DFT results

| Crystal | Symmetry | Case | Theory | Remark | Calculated lowest direct bandgap [eV] | measured |
|---|---|---|---|---|---|---|
| 2H-WTe₂ | - | 2D form, 2 layers | HSE06@PBE | - | 1.614 | - |
| WMoS2Se2 | Cm | sheet, 1 layer | HSE06@PBE | - | 2.296 | WMoS2Se2 (alloy, P63/mmc): optical gap 1.74 eV (nanostructure, UV-Vis absorbance) |
| Cs₂HF | R3̄m | - | PBEsol+D3(BJ) | - | 3.307 | - |
| ordered PbS₀.₅Se₀.₅ | P4/mmm | (110) slab, 11.9 Å film | HSE03 | - | 1.299 | bulk PbS0.5Se0.5 (alloy, Fm-3m): band gap 0.33 eV (300 K) |
| ordered CuIn₀.₅Al₀.₅O₂ | P3̄m1 | - | r²SCAN+D3(BJ)-ATM | - | 1.827 | - |
| rock-salt BaSe | Fm3̄m | - | HSE06@PBE | - | 3.069 | smallest direct gap 3.66 eV (NaCl structure, 2 K, at X) |
| Sn₃CGe₂ | P3m1 | (112̄0) slab, 8.3 Å film | PBE | doubtful: the gap is so narrow that the bands may be crossed or inverted | 0.151 | - |
| ordered Mg₀.₅Zn₀.₅O | Pmc2₁ | (010) slab, 5.6 Å film | LDA | - | 2.293 | Mg0.5Zn0.5O (alloy, P63mc): band gap 4.5 eV (film) |